Computed values

CoAl (space group Pm-3m) (on the lattice of RuAl) was studied in r2SCAN, where its bulk modulus equals 59 GPa. In the lab, unstrained CoAl (Pm-3m) shows a bulk modulus of 162 GPa.
Within LAK, LiScF4 (space group R-3m) (+1.5% shear strain between [0001] and [1-100]) (remark: doubtful) is found to have an electron effective mass of 7.39 electron masses.
Within PBEsol, HfZrNbN3 (space group I4mm) (+1.6% biaxial strain parallel to (001), zero out-of-plane strain) is found to have a mean distance to the nearest neighbour of 2.210 Å, a shortest distance from N to its first shell of neighbours of 2.147 Å and a longest distance from N to its first shell of neighbours of 2.339 Å.
Within PET-MAD-S 1.6 (machine-learned potential), In3GaSb4 (space group R3m) (+0.75% uniaxial strain along [0001]) is found to have a volume of 33.6 Å³ per atom.
Al2AsBi (space group P3m1) was studied in PET-OMat-S (machine-learned potential), where its shear modulus (Hill average) equals 24.18 GPa, its Young's modulus (Hill average) equals 62.06 GPa, its elastic constant C11 equals 81.19 GPa, its elastic constant C12 equals 32.08 GPa, its elastic constant C13 equals 27.36 GPa and its elastic constant C33 equals 93.91 GPa.
CsCl-type cobalt monosilicide (space group Pm-3m) was studied in LDA, where its density of states within about 0.2 eV of the Fermi level equals 0.993 states/eV per atom, its mean Fermi velocity equals 2.669 10⁵ m/s, its spin polarisation near the Fermi level equals -33.97 % and its largest spin moment on one atom equals 0.258 μB.
Within SevenNet-l3i5 (machine-learned potential), Hf2TiC3 (space group P-3m1) is found to have a bulk modulus of 246 GPa.
Within PBE, ScInO2Se (space group P2/m) is found to have a computed band gap of 0.00 eV.
Within PBE+D3, Mg3Zn5S4Se4 (space group Pm) is found to have an electron effective mass of 0.16 electron masses.
Within PBE+D3(BJ), ReSSe (space group P-6m2) (lattice parameters set to WSSe values) is found to have a density of states within about 0.4 eV of the Fermi level of 0.808 states/eV per atom, a spin polarisation near the Fermi level of 2.64 % and a largest spin moment on one atom of 0.285 μB.
TiNbN2 (space group R-3m) was studied in rev-vdW-DF2, where its computed band gap equals 0.00 eV.
Sr2TiCrTe6 (space group P-3m1) was studied in PBEsol, where its formation energy equals -0.77 eV per atom.